According to AM05, La₂MnAlSe₆ in Fm3̄m, No. 225 has a magnetic moment of 0.40 μB per atom.
According to DFT-PBEsol, Li₈Sn in I4/mmm, No. 139 has a density of states within about 0.2 eV of the Fermi level of 0.359 states/eV per atom, an elastic constant C11 of 42.36 GPa, an elastic constant C12 of 1.73 GPa, an elastic constant C13 of 7.91 GPa, an elastic constant C33 of 50.93 GPa and an elastic constant C44 of 12.74 GPa.
At the DFT-r2SCAN level, CuAg₅Sn₂ in Pm, No. 6 (under uniaxial strain of -1% in the [001] direction) shows a density of states within about 0.2 eV of the Fermi level of 0.257 states/eV per atom.
According to PBEsol+SOC, SrCrO₂ in P4/mmm, No. 123 has a magnetic moment of 0.00 μB per atom.
According to DFT-r2SCAN, CsCuSe in P6₃/mmc, No. 194 has an elastic constant C33 of 61.64 GPa, an elastic constant C44 of 16.74 GPa, a Poisson's ratio (Hill average) of 0.248, a longitudinal speed of sound in a polycrystal of 3.559 km/s, a transverse speed of sound in a polycrystal of 2.059 km/s and an elastic Debye temperature of 222.9 K.
According to DFT-r2SCAN, SrCaMgAl₇ in P4̄m2, No. 115 has a volume of 22.2 Å³ per atom.
At the LDA (VWN) level, HfZrPt₂Pd₄ in P4/mmm, No. 123 ((110) in-plane biaxial strain of +1.6%) (remark: doubtful: the average over energy may be far from the value at the Fermi level itself, and can even change the other way) shows a density of states within about 0.2 eV of the Fermi level of 0.288 states/eV per atom.
At the MGGAC level, Ta₃Cr₅ in Cmmm, No. 65 shows a density of states within about 0.2 eV of the Fermi level of 0.647 states/eV per atom.
According to DFT-r2SCAN, NaBaAgHfS4 in I-4 has an elastic constant C11 of 58.49 GPa, an elastic constant C12 of 51.61 GPa, an elastic constant C13 of 26.48 GPa, an elastic constant C33 of 50.66 GPa and an elastic constant C44 of 10.16 GPa.
At the PET-OMAD-S (machine-learned potential) level, rock-salt ScN in Fm-3m (-0.75% biaxial strain in the (110) plane) shows a volume of 11.0 Å³ per atom. When unstrained ScN (Fm-3m) is measured, the volume is 11.39 Å³/atom (diffraction).
At the DFT-HSE06 level, Cd5ZnS2Te4 in Cm (+1.5% biaxial strain in the (001) plane) shows a calculated smallest direct gap of 1.344 eV, an energy relative to the unstrained cell of 3.790 meV/atom and a mean in-plane stress, positive in tension of 1.207 GPa.
According to SOGGA, Ru₂PdNi₃GeSi₂ in Ama2, No. 40 has a density of states within about 0.4 eV of the Fermi level of 0.617 states/eV per atom.